First-principles data

- Pb₃Sn [#115]: r2SCAN+rVV10 volume per atom 39.5 Å3/atom
- Ba₂LaCu₂TaO₈ [#123]: r2SCAN volume per atom 13.6 Å3/atom; vs experimental value: volume = 13.55 Å³/atom (diffraction)
- FeRh₃Al₄ [#123]: r2SCAN volume per atom 12.9 Å3/atom
- Ir₄Cu [#166]: r2SCAN volume per atom 13.8 Å3/atom
- Tc8Co [I4/mmm]: r2SCAN volume per atom 14.1 Å3/atom
- stillwellite-type PrGeBO5 [P31]: r2SCAN+rVV10 volume per atom 11.9 Å3/atom
- Al₃BC₃ [#194]: HSE06 volume per atom 11.3 Å3/atom
- Hf₇TiO₁₆ [#2]: r2SCAN volume per atom 11.3 Å3/atom
- La₂NiN₃ [#71]: r2SCAN volume per atom 14.7 Å3/atom
- ScInO₃ [#148]: r2SCAN volume per atom 12.2 Å3/atom
- Bi₂WO₆ [#12]: r2SCAN volume per atom 13.8 Å3/atom; vs experimental value: volume = 14.40 Å³/atom (diffraction)
- WO₃ [#129]: r2SCANh volume per atom 13.8 Å3/atom; vs experimental value: volume = 13.83 Å³/atom (diffraction)
- Co₂P₅O₁₅ [#13]: r2SCAN+U volume per atom 12.1 Å3/atom
- CaGe(PO4)2 [C2/c]: r2SCAN volume per atom 11.5 Å3/atom; vs experimental value: volume = 11.48 Å³/atom (293 K, diffraction)
- hcp Mg: r2SCAN volume per atom 22.6 Å3/atom; vs experimental value: volume = 23.79 Å³/atom (diffraction)
- AgCu₂SbS₄ [#121]: r2SCANh volume per atom 20.8 Å3/atom
- La₄Cu₂O [#139]: r2SCAN volume per atom 25.6 Å3/atom
- ScMgZr [I4/mmm]: r2SCAN volume per atom 25.1 Å3/atom
- Mn₂Ga₃ [#213], nonmagnetic calculation: r2SCAN volume per atom 12.8 Å3/atom
- MgHg₂CdTe₄ [#82]: HSE06 volume per atom 34.9 Å3/atom
- Ga₂GeO₄F₂ [#62]: HSE06 volume per atom 11.0 Å3/atom
- Sc3GeC [Pm-3m]: r2SCAN+rVV10 volume per atom 17.3 Å3/atom
- Na₂Cu₂HfS₄ [#12]: r2SCAN+rVV10 volume per atom 18.0 Å3/atom
- GeSiTe3 [R-3]: HSE06 volume per atom 37.6 Å3/atom